{"compound": "Pt", "space_group": "Fm-3m", "system": "+1% uniaxial strain along [111]", "method": "PBEsol", "volume [Å³/atom]": 15.1, "experiment": "unstrained Pt (Fm-3m): volume 15.08 Å³/atom (diffraction)"}
{"compound": "VNa2KO4", "space_group": "#121", "system": "at 7.5 GPa", "method": "r²SCAN+D3(BJ)", "volume [Å³/atom]": 13.0}
{"compound": "ordered Sr0.5Ca0.5S", "space_group": "#166", "system": "+1% (10-10) biaxial strain", "method": "PET-MAD-S 1.6 (machine-learned potential)", "volume [Å³/atom]": 25.7}
{"compound": "NaK2OBr", "space_group": "#123", "method": "LDA", "volume [Å³/atom]": 23.1}